revTPSS gives ordered AlP₀.₇₅As₀.₂₅ in P4̄m2, no. 115 (+1.6% uniaxial strain parallel to [100]) a mean atomic volume of 21.3 Å^3/atom.
r²SCAN predicts that Au2 C1 in P6₃/mmc, no. 194 has a mean atomic volume of 14.6 Å^3/atom.
MACE-MPA-0 (machine-learned potential) predicts that C3 Ge4 Si3 Sn2 in P1, no. 1 has a mean atomic volume of 17.7 Å^3/atom.
HSE06+D3(BJ) gives Eu4AgAs in Cmmm a mean atomic volume of 31.3 Å^3/atom.
PET-OMAD-S+D3(BJ) (machine-learned potential) predicts that Br4 I2 Rb2 Te1 in C2/m, no. 12 has a mean atomic volume of 34.2 Å^3/atom.
SevenNet-0 (machine-learned potential) gives WMoRuPt in Ama2 a mean atomic volume of 15.5 Å^3/atom.
HSE06 gives platinum manganese in Pmma, no. 51 a mean atomic volume of 15.3 Å^3/atom. As measured, MnPt (P4/mmm) has a volume of 14.66 Å³/atom (diffraction).
PET-OMat-S (machine-learned potential) predicts that Ag1 Ir1 La2 in R3m, no. 160 has a mean atomic volume of 29.5 Å^3/atom.
GFN1-xTB (tight binding) gives Hg1 Pb3 Se3 Te1 in R3m, no. 160 a mean atomic volume of 29.3 Å^3/atom.
GGA-PBEsol predicts that Ba2Cd2Au4ZnAg in C222 has a mean atomic volume of 23.7 Å^3/atom.
SevenNet-0 (machine-learned potential) gives Ti4TaCo5 in P4/mmm a mean atomic volume of 13.4 Å^3/atom.
GGA-PBEsol predicts that Al2 Ga1 N3 in Imm2, no. 44 has a mean atomic volume of 10.8 Å^3/atom.
HSE06 gives C6 Cd1 Cs2 Fe1 N6 in Fm3̄m, no. 225 (pressurized to 8 GPa) a mean atomic volume of 17.4 Å^3/atom.
PET-OMAD-S (machine-learned potential) gives ordered Ga₀.₅Al₀.₅N in R3̄m, no. 166 (pressurized to 9 GPa) a mean atomic volume of 8.6 Å^3/atom.
BEEF-vdW predicts that CaYGe2 in Amm2 has a mean atomic volume of 23.9 Å^3/atom.
GFN1-xTB (tight binding) predicts that As6 Ga5 In1 in P31m, no. 157 has a mean atomic volume of 24.2 Å^3/atom.
r2SCAN+rVV10 gives Sr2NiCuSb2 in P-6m2 (-2.4% biaxial strain in the (0001) plane) a mean atomic volume of 24.6 Å^3/atom.
OFR2 predicts that C1 Mo2 in P3̄m1, no. 164 has a mean atomic volume of 12.4 Å^3/atom.
LDA gives TiPtCu2 in P4/mmm a mean atomic volume of 13.1 Å^3/atom.
GGA-PBEsol predicts that Ag1 Ba2 Cu3 O4 in C2/m, no. 12 has a mean atomic volume of 16.5 Å^3/atom.
r2SCAN+SOC predicts that Ge4 V1 W1 in C2/m, no. 12 has a mean atomic volume of 14.8 Å^3/atom.
AM05 predicts that ordered TaNbGe₀.₅Si₀.₅ in P4mm, no. 99 has a mean atomic volume of 16.3 Å^3/atom.
GGA-PBEsol predicts that Cr7 V1 in Pm3̄, no. 200 has a mean atomic volume of 11.5 Å^3/atom.
PBEsol0+SOC predicts that ordered MgS₀.₅Te₀.₅ in P3m1, no. 156 has a mean atomic volume of 27.3 Å^3/atom.